- AsSZn(010) surface (Pnma), 7.4 Å film: DFT-r2SCAN electron affinity (EA) 4.50 eV
- GeSSe (P3m1), isolated sheet, 1 layer: HSE06+D3(BJ) (remark: doubtful) electron affinity (EA) 5.32 eV
- GaN₂OP(010) surface (Cm), 13.2 Å film: DFT-PBEsol electron affinity (EA) 4.35 eV
- tetragonal LaOCl (P4/nmm), (100) surface, 6.1 Å film: DFT-PBE electron affinity (EA) 1.10 eV
- GaInSeTe (R3m), isolated sheet, 3 layers: optB88-vdW (remark: doubtful) electron affinity (EA) 4.87 eV
- GeO₄Si(100) surface (C2/m), 13.1 Å film: DFT-PBEsol electron affinity (EA) 6.01 eV
- WMoTe4 (C2/m), sheet, 3 layers: DFT-PBE electron affinity (EA) 3.83 eV
- perovskite barium zirconium sulfide(001) surface (Pnma), 10.4 Å film: DFT-PBE electron affinity (EA) 4.75 eV
- GeSSn₂Te₂(112̄0) surface (P3m1), 4.2 Å film: DFT-r2SCAN electron affinity (EA) 3.74 eV
- GeSb₂Se₂Te₂, isolated sheet: DFT-PBE (remark: doubtful) electron affinity (EA) 5.39 eV
- CdMgO₄Zn₂(010) surface (Cm), 8.4 Å film: DFT-PBE electron affinity (EA) 4.48 eV
- NbO₅Ta(010) surface (Cm), 9.6 Å film: AM05 electron affinity (EA) 3.94 eV
- γ-cesium lead bromide(010) surface, 4.7 Å film: DFT-PBE electron affinity (EA) 2.61 eV
- PbS₂Sn(110) surface (P4/mmm), 11.7 Å film: DFT-r2SCAN electron affinity (EA) 3.03 eV
- AsGa₆P₂Sb₃(101̄0) surface (P31m), 18.7 Å film: DFT (LDA) electron affinity (EA) 4.45 eV
- epsilon-indium monoselenide (P6̄m2), isolated sheet, 3 layers: rSCAN electron affinity (EA) 4.61 eV [measured: InSe (layered, R3m): electron affinity 4.45 eV (few layers)]